{"compound": "MnNi3", "space_group": "Cmmm", "method": "DFT-r2SCAN", "m(Mn) [Bohr magnetons]": 3.52, "expt.": "MnNi3 (Pm-3m): ordered moment 3.5 μB (for Mn, roughly)"}